Computed values

Pb3Ga2O6 [I4/mmm]; mBJ; harmonic mean of the directional hole effective masses 0.934 m0
chalcopyrite MgSiAs<sub>2</sub> [I-42d]; hybrid DFT (HSE06); theoretical minimum direct band gap 1.841 eV [measured: band gap 1.83 eV]
Ba2Ag2CoO2Se2 [I4/mmm]; hybrid DFT (HSE06); maximum site-projected spin moment 2.717 μ_B [measured: ordered moment 3.97 μB (for Co, 5 K, powder neutron diffraction)]
Ti<sub>3</sub>MoCuNi intermetallic [I4/mmm]; DFT-PBEsol; heat of formation -0.20 eV/atom
MgCdGe<sub>2</sub>As<sub>4</sub> [I-4]; hybrid DFT (HSE06); lowest Γ-point phonon frequency excluding acoustic modes (imaginary reported as negative) 60.25 cm⁻¹
indium gallium aluminum phosphide (In<sub>3</sub>Ga<sub>2</sub>AlP<sub>6</sub>) [C222]; DFT-PBEsol; harmonic mean of the directional hole effective masses 0.194 m0; G<sub>H</sub> 39.50 GPa; isotropic Young's modulus in the Voigt–Reuss–Hill (VRH) scheme 100.9 GPa; Poisson's ratio ν<sub>H</sub> in the Hill approximation 0.277; empirical Vickers hardness estimate 5.964 GPa
GeSi4C4Sn [I-4], +1.5% uniaxial strain along [001]; DFT-PBEsol; lowest Γ-point phonon frequency excluding acoustic modes (imaginary reported as negative) 169.7 cm⁻¹; isotropic average of the lattice thermal conductivity tensor at 300 K 72.07 W/mK; phonon thermal conductivity κ<sub>ph</sub> in the plane normal to c at 300 K 71.86 W/mK; c-axis lattice thermal conductivity at 300 K 72.49 W/mK; isotropic average of the lattice thermal conductivity tensor at 300 K in the absence of isotopic disorder 79.71 W/mK
indium telluride (In<sub>3</sub>Te<sub>4</sub>) [R-3m]; rev-vdW-DF2; theoretical E<sub>gap</sub> 0.00 eV
TaAsO<sub>5</sub> [P4/nmm]; hybrid DFT (HSE06); theoretical minimum direct band gap 6.080 eV
Pt<sub>3</sub>AuZn<sub>4</sub> intermetallic [P4/mmm]; DFT-PBEsol; lowest Γ-point phonon frequency excluding acoustic modes (imaginary reported as negative) 43.66 cm⁻¹; 300 K lattice-scattering resistivity in the basal plane 6.446 uOhm cm; phonon-limited electrical resistivity ρ<sub>c</sub> at 300 K 5.025 uOhm cm; electron-phonon coupling constant λ 0.283; mean free path of electrons at 300 K 23.72 nm
Cd<sub>6</sub>Se<sub>2</sub>TeS<sub>3</sub> [P1]; DFT (LDA); harmonic mean of the directional hole effective masses 0.168 m0
Cd3Hg5S6Se2 [P3m1]; hybrid DFT (HSE06); theoretical E<sub>gap</sub> 0.44 eV
cobalt platinum bromide (CoPtBr<sub>6</sub>) [R-3]; PET-OMat-S (machine-learned potential); G<sub>H</sub> 13.29 GPa; isotropic Young's modulus in the Voigt–Reuss–Hill (VRH) scheme 34.40 GPa; single-crystal elastic constant C11 37.69 GPa; single-crystal elastic constant C12 13.11 GPa; single-crystal elastic constant C13 25.66 GPa; single-crystal elastic constant C33 68.34 GPa
Rh<sub>2</sub>Ni<sub>2</sub>AsP [P4mm]; DFT-PBEsol; mean density of states in a window of roughly ±0.2 eV centred on E<sub>F</sub> 0.151 states/eV per atom; G<sub>H</sub> 83.06 GPa; isotropic Young's modulus in the Voigt–Reuss–Hill (VRH) scheme 222.6 GPa; single-crystal elastic constant C11 300.1 GPa; single-crystal elastic constant C12 186.3 GPa; single-crystal elastic constant C13 179.8 GPa
Al<sub>3</sub>BN<sub>2</sub>As<sub>2</sub> [P3m1]; hybrid DFT (HSE06); bulk modulus B<sub>0</sub> 131 GPa
cubic CeO<sub>2</sub>, +0.5% biaxial strain parallel to (111); hybrid DFT (HSE06); volume per atom 13.1 Å^3/atom [measured: unstrained CeO2 (Fm-3m): volume 13.18 Å³/atom (298 K, diffraction)]